Benchmark for C8H7Co2O6P (Cc)

Volume: calculated: r2SCAN+rVV10 9.58 Å³/atom | expt.: 9.93 Å³/atom (293 K, diffraction)